Computed values

CoF2 (P42/mnm)
functional: PBEsol
highest spin magnetic moment among all atomic sites: 2.627 μB
observed: ordered moment 2.57 μB (rutile, powder, for Co, neutron diffraction)

As1 B4 N3 (Pmm2, orthorhombic)
functional: GFN1-xTB (tight binding)
density of states within about 0.4 eV of the Fermi energy: 0.000 states/eV per atom

Ge1 Hf1 N8 Si4 (I-4, tetragonal)
functional: PET-MAD-S 1.6 (machine-learned potential)
formation energy: -1.05 eV atom⁻¹

MgZnGeO4 (Imma), Cu substituting for Zn, 1 in 4
functional: r²SCAN
calculated maximum gap around the Fermi energy: 0.812 eV
calculated energy separation between the highest filled and lowest empty states: 0.263 eV

W2SeTe3 (P3m1), Bi substituting for Te (site 3 of 3), 1 in 12
functional: LDA
calculated maximum gap around the Fermi energy: 0.471 eV
calculated energy separation between the highest filled and lowest empty states: 0.000 eV

Ga2 In2 Se3 Te1 (P3m1, trigonal), neutral point defect In_Ga (next to 1 In and 3 Se), 32-atom simulation cell
functional: PBE+D3(BJ)
average outward movement of the atoms coordinating the defect site: 0.125 Å
maximum atomic displacement in the host lattice: 0.161 Å

ordered In0.8Al0.2Sb(100) surface (Imm2, orthorhombic), thickness t = 9.1 Å
functional: PBEsol
mean NN distance: 2.756 Å
film thickness measured between the outermost atomic centers: 7.624 Å
separation of the closest pair of atoms: 2.656 Å

Co6 Pd1 Pt1 Si8 (R3, rhombohedral)
functional: MACE-MPA-0 (machine-learned potential)
B0: 225 GPa

Y3ScO6 (P3m1), Cl substituting for O (next to 4 Y), 1 in 18
functional: PBE
calculated maximum gap around the Fermi energy: 3.354 eV
calculated energy separation between the highest filled and lowest empty states: 0.000 eV

V2 Zr1 (I4_1/amd, tetragonal), point defect Hf_Zr, doped at 1 in 8, biaxially strained by +2.4% in the (001) plane
functional: PBEsol
ΔE_sub: -0.05 eV

GeSi3O8 (Immm), neutral Ge-on-Si antisite (site 2 of 2), 48-atom cell, from the pure elements
functional: r²SCAN
energy of formation: 3.32 eV

Au4 I1 N1 (I-4m2, tetragonal)
functional: PET-MAD-S 1.6 (machine-learned potential)
formation energy: 0.56 eV atom⁻¹

ScGe2SbTe5 (P3m1), neutral O interstitial, 36-atom cell
functional: LDA
calculated maximum gap around the Fermi energy: 0.447 eV
calculated energy separation between the highest filled and lowest empty states: 0.447 eV

Al2 Ni1 Pt1(100) surface (I4/mmm, tetragonal), thickness t = 6.2 Å
functional: PBEsol
surface energy γ: 1.54 J m-2

P1 Ti2 (P-62m, hexagonal)
functional: PBE
density of states within about 0.4 eV of the Fermi energy: 0.761 states/eV per atom

MnFeNi2 (I-4m2), (100) surface, 3.6 Å film
functional: PBE
surface energy γ: 1.94 J m-2

Ge1 Li2 O6 W1 (R-3, rhombohedral)
functional: PBE
calculated minimum vertical band gap: 3.090 eV

ordered Mg2Si0.5Ge0.5(101) surface (P4/mmm, tetragonal), thickness t = 10.9 Å
functional: r²SCAN
ionization potential (IP): 3.37 eV

trigonal Li2ZrF6(10-10) surface, thickness t = 17.2 Å
functional: PBEsol
electron affinity: 2.04 eV

Sn3GeO8 (Pmmm), N substituting for O (site 3 of 4), 1 in 16
functional: r²SCAN
calculated maximum gap around the Fermi energy: 1.573 eV
calculated energy separation between the highest filled and lowest empty states: 1.573 eV

Co1 Te1 (P6_3/mmc, hexagonal)
functional: PBE
calculated band gap: 0.00 eV

Cl1 O1 P1 Sb2(100) surface (P4/nmm, tetragonal), thickness t = 7.8 Å
functional: PBE+D3(BJ)
remark: doubtful: it includes the strain energy of another functional's geometry
surface energy γ: 0.56 J m-2

A15 Mo3Ga (Pm-3n)
functional: LDA
density of states within about 0.4 eV of the Fermi energy: 0.439 states/eV per atom

Mg2 N4 Si1 Sn1 (I-4, tetragonal), neutral point defect v_Sn, 32-atom simulation cell
functional: PBE
net μ_spin per cell: 4 μB
highest spin magnetic moment among all atomic sites: 0.707 μB